First-principles data

Compound, Space group, System, Method, Result, experiment
C₄NiPr₂, No. 72, -, DFT (PBE), lattice constant a 7.512 Å; lattice constant b 10.39 Å; lattice constant c 5.307 Å, -
MoP₃TaW, No. 38, -, DFT (r2SCAN), lattice constant a 3.219 Å; lattice constant b 3.265 Å; lattice constant c 17.01 Å; density 10.29 g/cm³; mean distance to the nearest neighbour 2.474 Å, -
RuScZn₂, No. 225, -, DFT (PBE), lattice constant a 6.286 Å; density 7.402 g/cm³; mean distance to the nearest neighbour 2.722 Å, -
AsB3O6, C2, -, DFT (r2SCAN), lattice constant a 6.993 Å; lattice constant b 5.069 Å; lattice constant c 6.280 Å; density 3.151 g/cm³; mean distance to the nearest neighbour 1.409 Å; β of the conventional cell 105.7 °, -
ordered W₀.₇₅Mo₀.₂₅S₂, No. 25, under biaxial strain of -1.5% in the (010) plane, PBE+D3(BJ), lattice constant a 3.105 Å; lattice constant b 12.18 Å; lattice constant c 5.379 Å; density 7.380 g/cm³; mean distance to the nearest neighbour 2.395 Å; shortest distance from W to its first shell of neighbours 2.391 Å, -
CsCl-type MgPd, No. 221, -, DFT (PBE), lattice constant a 3.189 Å; density 6.697 g/cm³; mean distance to the nearest neighbour 2.761 Å, a = 3.17 Å (B2)
ordered W₀.₅Mo₀.₅SSe, No. 156, under biaxial strain of +2% in the (0001) plane, PBE+D3(BJ), lattice constant a 3.278 Å; lattice constant c 24.70 Å; density 7.253 g/cm³; mean distance to the nearest neighbour 2.462 Å; shortest distance from Mo to its first shell of neighbours 2.420 Å; longest distance from Mo to its first shell of neighbours 2.535 Å, -
CuAu-ordered Ga2AsSb, P-4m2, +4.5% uniaxial strain along [001], DFT (PBE), lattice constant a 4.178 Å; lattice constant c 6.248 Å; density 5.119 g/cm³; mean distance to the nearest neighbour 2.579 Å; shortest distance from Sb to its first shell of neighbours 2.671 Å; longest distance from Sb to its first shell of neighbours 2.671 Å, -
Ge₂Sb₂Te₅, No. 8, under uniaxial strain of +1.2% in the [010] direction, DFT (PBEsol), lattice constant a 13.34 Å; lattice constant b 6.079 Å; lattice constant c 9.426 Å; density 6.277 g/cm³; mean distance to the nearest neighbour 2.844 Å; shortest distance from Ge to its first shell of neighbours 2.738 Å, unstrained Ge2Sb2Te5 (phase not stated): density 6.15 g/cm³ (approximate)
CoPd₂PtSi₄, No. 6, under uniaxial strain of +1.5% in the [001] direction, DFT (PBE), lattice constant a 5.508 Å; lattice constant b 3.416 Å; lattice constant c 6.098 Å; density 8.383 g/cm³; mean distance to the nearest neighbour 2.382 Å; shortest distance from Pd to its first shell of neighbours 2.420 Å, -
Ge₃Si₇Sn₄, No. 160, -, DFT (r2SCAN), lattice constant a 4.088 Å; lattice constant c 71.10 Å; density 4.304 g/cm³; mean distance to the nearest neighbour 2.470 Å; shortest distance from Si to its first shell of neighbours 2.361 Å; longest distance from Si to its first shell of neighbours 2.591 Å, -
ordered W₀.₇₅Mo₀.₂₅O₃, No. 123, under an applied pressure of 9 GPa, DFT (LDA), lattice constant a 7.488 Å; lattice constant c 3.744 Å; density 6.639 g/cm³; mean distance to the nearest neighbour 1.870 Å; shortest distance from Mo to its first shell of neighbours 1.865 Å; longest distance from Mo to its first shell of neighbours 1.872 Å, -
S, P3221, -, r2SCAN+D3(BJ), lattice constant a 7.537 Å; lattice constant c 4.357 Å; density 2.236 g/cm³; mean distance to the nearest neighbour 2.056 Å; shortest distance from S to its first shell of neighbours 2.053 Å; longest distance from S to its first shell of neighbours 2.063 Å, "S (S8 molecular solid, Fddd): density 2.07 g/cm³ (298 K)"
HfSSe, No. 10, -, PBE+D3(BJ), lattice constant a 5.958 Å; lattice constant b 3.654 Å; lattice constant c 6.322 Å; density 6.989 g/cm³; mean distance to the nearest neighbour 2.580 Å; β of the conventional cell 91.18 °, -
Al3PN2, Cmc21, -3% uniaxial strain along [001], DFT (PBE), lattice constant a 10.28 Å; lattice constant b 5.832 Å; lattice constant c 5.211 Å; density 2.975 g/cm³; mean distance to the nearest neighbour 1.984 Å; shortest distance from N to its first shell of neighbours 1.903 Å, -
Mo2S3Te, P3m1, +1.5% uniaxial strain along [0001], PBE+D3(BJ), lattice constant a 3.230 Å; lattice constant c 25.25 Å; density 6.051 g/cm³; mean distance to the nearest neighbour 2.459 Å; shortest distance from Mo to its first shell of neighbours 2.396 Å; longest distance from Mo to its first shell of neighbours 2.706 Å, -
GeSi3, R-3m, -, DFT (LDA), lattice constant a 7.721 Å; lattice constant c 9.448 Å; density 3.205 g/cm³; mean distance to the nearest neighbour 2.355 Å, -
rhombohedral KNbO₃, No. 160, -, DFT (PBEsol), lattice constant a 5.657 Å; lattice constant c 6.946 Å; density 4.659 g/cm³; mean distance to the nearest neighbour 2.072 Å; shortest distance from Nb to its first shell of neighbours 1.902 Å; longest distance from Nb to its first shell of neighbours 2.111 Å, "KNbO3 (distorted perovskite, Amm2): density 4.62 g/cm³"
BaCaO₆SbY, No. 216, -, DFT (PBE), lattice constant a 8.392 Å; density 5.440 g/cm³; mean distance to the nearest neighbour 2.209 Å, -
PtPdGeSi, Pm, +2% biaxial strain in the (010) plane, DFT (PBEsol), lattice constant a 5.789 Å; lattice constant b 3.464 Å; lattice constant c 6.191 Å; density 10.76 g/cm³; mean distance to the nearest neighbour 2.473 Å; shortest distance from Pd to its first shell of neighbours 2.453 Å, -
Pb₄Se₅Sn, No. 139, -, DFT (PBEsol), lattice constant a 4.295 Å; lattice constant c 30.37 Å; density 7.957 g/cm³; mean distance to the nearest neighbour 3.016 Å, -
TaTiW₂, No. 123, -, DFT (PBEsol), lattice constant a 4.499 Å; lattice constant c 3.176 Å; density 15.41 g/cm³; mean distance to the nearest neighbour 2.753 Å, -
ordered SrHf₀.₅Ti₀.₅O₃, No. 123, under biaxial strain of -2.4% in the (001) plane, DFT (PBEsol), lattice constant a 5.505 Å; lattice constant c 4.070 Å; density 6.700 g/cm³; mean distance to the nearest neighbour 2.103 Å; shortest distance from Ti to its first shell of neighbours 1.891 Å; longest distance from Ti to its first shell of neighbours 2.035 Å, -
Mn₂OS, No. 11, under biaxial strain of -2.4% in the (100) plane, DFT (PBEsol), lattice constant a 5.711 Å; lattice constant b 3.181 Å; lattice constant c 6.147 Å; density 5.116 g/cm³; mean distance to the nearest neighbour 2.149 Å; shortest distance from O to its first shell of neighbours 2.033 Å, -
ordered In₀.₇₅Ga₀.₁₂₅Al₀.₁₂₅N, No. 6, under an applied pressure of 9 GPa, DFT (PBE), lattice constant a 5.897 Å; lattice constant b 3.405 Å; lattice constant c 11.14 Å; density 6.663 g/cm³; mean distance to the nearest neighbour 2.040 Å; shortest distance from Ga to its first shell of neighbours 1.912 Å, -
TiW₃, No. 12, -, DFT (r2SCAN), lattice constant a 9.532 Å; lattice constant b 4.468 Å; lattice constant c 6.346 Å; density 15.63 g/cm³; mean distance to the nearest neighbour 2.714 Å; β of the conventional cell 109.5 °, -
Al₄GdNd₃O₁₂, No. 6, -, PBE+U, lattice constant a 5.355 Å; lattice constant b 7.569 Å; lattice constant c 5.356 Å; β of the conventional cell 90.10 °, -
As₂MnPb, No. 160, under an applied pressure of 4 GPa, DFT (PBEsol), lattice constant a 4.079 Å; lattice constant c 20.14 Å; density 7.075 g/cm³; mean distance to the nearest neighbour 2.426 Å, -
CdMgO₆Zn₄, No. 156, under biaxial strain of -0.8% in the (0001) plane, DFT (PBE), lattice constant a 3.303 Å; lattice constant c 16.36 Å; density 5.312 g/cm³; mean distance to the nearest neighbour 2.005 Å; shortest distance from Zn to its first shell of neighbours 1.974 Å; longest distance from Zn to its first shell of neighbours 2.017 Å, -
Al₃Ba₃Ge₂Si, No. 155, -, DFT (PBE), lattice constant a 7.568 Å; lattice constant c 15.54 Å; density 4.307 g/cm³; mean distance to the nearest neighbour 2.873 Å; shortest distance from Si to its first shell of neighbours 2.491 Å; longest distance from Si to its first shell of neighbours 2.491 Å, -
NbO₆Sr₂Ti, No. 123, -, DFT (PBEsol), lattice constant a 3.958 Å; lattice constant c 7.903 Å; density 5.526 g/cm³; mean distance to the nearest neighbour 2.119 Å, -
MnP-type AsFe, -, under biaxial strain of +1.5% in the (100) plane, DFT (PBEsol), lattice constant a 5.320 Å; lattice constant b 3.268 Å; lattice constant c 6.050 Å; density 8.258 g/cm³; mean distance to the nearest neighbour 2.310 Å; shortest distance from As to its first shell of neighbours 2.310 Å, "AsFe (Pnma): a = 5.44, b = 3.371, c = 6.026 Å (diffraction, on the paper's own axes); unstrained AsFe (Pnma): density 7.83 g/cm³ (298 K)"